Simulation summary

| Crystal | Space group | Case | Theory | Remark | Result | experiment |
|---|---|---|---|---|---|---|
| graphite (carbon) | P63/mmc | - | hybrid DFT (HSE06) | - | calculated bandgap 0.00 eV | band gap 0.0 eV (graphite, 0 K) |
| chromium ditelluride | C2/m | moments aligned in the same direction | DFT (LDA) | - | density of electronic states g(E) within roughly 0.4 eV on either side of the Fermi level 0.582 states/eV per atom; spin polarisation near the Fermi level 52.35 %; largest atomic spin magnetic moment 2.463 μ_B | - |
| GaInPAs | Pmm2 | at 2 GPa | hybrid DFT (HSE06) | - | calculated bandgap 1.30 eV | - |
| Ba4AlInSn2P2 | Pm | - | PET-OMAD-S (machine-learned potential) | - | lowest zone-center optical phonon frequency (negative if imaginary) 33.50 cm^-1 | - |
| Pb3GeS4 | Pmn21 | - | PET-MAD-S 1.6 (machine-learned potential) | without LO-TO splitting | highest optical phonon frequency at Γ 251 cm^-1 | - |
| Co2NiIrAl4 | Pmm2 | - | HISS | - | calculated bandgap 0.00 eV | - |
| SnGeSe2 | Pmn21 | - | r2SCAN+rVV10 | - | maximum first-shell Sn–neighbour separation r_max 2.762 angstrom | - |
| Pb2Ge3C | P3m1 | - | DFT-PBEsol | - | E_form 0.60 eV/atom | - |
| lead monotelluride | Cmcm | - | DFT (r2SCAN) | - | cell volume per atom 35.5 Å^3/atom | PbTe (Fm-3m): volume 33.73 Å³/atom (diffraction) |
| Si5C | P2/m | -0.75% (001) biaxial strain | Tersoff (force field) | - | cell volume per atom 15.9 Å^3/atom | - |
| TlVF8 | Amm2 | +1% [001] uniaxial strain | evGW0@r2SCAN | - | calculated bandgap 4.61 eV | - |
| C20H20S2 | P-1 | at 0.5 GPa | evGW0@r2SCAN | - | calculated bandgap 4.67 eV | - |
| LaY2Al3O9 | Cm | - | DFT (r2SCAN) | - | cell volume per atom 12.2 Å^3/atom | - |
| Ti2IrGe2 | P4/mbm | - | MS0 | doubtful: it includes the strain energy of another functional's geometry | E_form -0.71 eV/atom | - |
| MoW6 | C2/m | at 3 GPa | WC | - | cell volume per atom 15.6 Å^3/atom | - |
| Ag2ZnGeSe2Te2 | C2 | - | DFT (r2SCAN) | - | cell volume per atom 27.6 Å^3/atom | - |
| Al4SnGeTe2 | I-4 | +2.4% uniaxial strain along [110] | DFT (r2SCAN) | - | cell volume per atom 28.8 Å^3/atom | - |
| antimony selenide bromide | P3m1 | P3m1 chemical order, 12% hetero-pairs | rev-vdW-DF2 | - | E_form -0.39 eV/atom | - |
| Ca2MnI6 | P-31m | - | DFT (LDA) | - | largest atomic spin magnetic moment 4.176 μ_B; magneto-crystalline anisotropy energy per atom (positive values indicate an easy axis) -0.010 meV atom⁻¹; uniaxial magnetocrystalline anisotropy constant K_u (positive for easy axis) -0.044 MJ/m³; orbital moment m_orb of the most strongly magnetic element 0.041 μ_B | - |
| Co5Ni3 | Cmmm | - | DFT (r2SCAN) | - | cell parameter a 6.923 angstrom; unit cell dimension b 7.095 angstrom; c 3.465 angstrom; density 9.185 g cm⁻³; mean NN distance 2.443 angstrom | - |
| LaY3Si4 | Cm | Cm order with 44% unlike pairs | DFT-PBEsol | - | cell volume per atom 22.0 Å^3/atom | - |
| AgAl | P213 | - | MS2 | - | calculated bandgap 0.00 eV | - |
| Mg3Pb3Se5Te | P3m1 | - | TM | - | cell volume per atom 32.1 Å^3/atom | - |
| WCo4Ga3 | P4/mmm | - | PET-OMat-S (machine-learned potential) | - | stiffness matrix element C44 125.8 GPa; ν_H 0.303; longitudinal wave speed c_L in a polycrystal 5.422 km s⁻¹; shear sound speed (polycrystalline) 2.884 km s⁻¹; Debye temperature derived from elastic moduli 416.4 K | - |
| MgZn5S4Te2 | R3 | - | DFT (r2SCAN) | - | threshold energy for strong absorption (10 per micrometer) 3.589 eV; reflectance (589 nm) 20.54 %; index of refraction at 589 nm 2.658; extinction coefficient k at 589 nm 0.033; index of refraction at 193 nm 2.397; extinction coefficient k at 193 nm 2.212 | - |
| MnPt6Zn | P4/mmm | - | PBEsol+DMFT | - | highest long-lived on-site d-electron moment in the paramagnetic (PM) phase 3.884 μ_B; largest instantaneous d-shell moment m_inst 3.999 μ_B | - |
| NbCu7 | Fm-3m | - | MACE-MPA-0 (machine-learned potential) | - | cell volume per atom 13.1 Å^3/atom | - |
| moly disulfide | R-3m | constrained to the NbS2 lattice | rev-vdW-DF2 | - | calculated bandgap 0.00 eV | - |
| RuFe2ZnC | P4/mmm | +3.6% [001] uniaxial strain, lateral dimensions fixed | DFT (r2SCAN) | - | total magnetic moment per atom 0.92 μB/atom | - |
| Sn5Se2I6 | C2/m | constrained to the Pb5Se2I6 lattice | hybrid DFT (HSE06) | - | calculated bandgap 1.84 eV | - |
| Cs2IrCl2Br4 | I4/mmm | - | DFT-PBEsol | doubtful: the smearing may have much effect on the result | spin polarisation near the Fermi level -62.57 %; largest atomic spin magnetic moment 0.558 μ_B | - |
| LiZn2GaO4 | I-42m | - | DFT-PBEsol | - | Debye temperature derived from elastic moduli 435.0 K | - |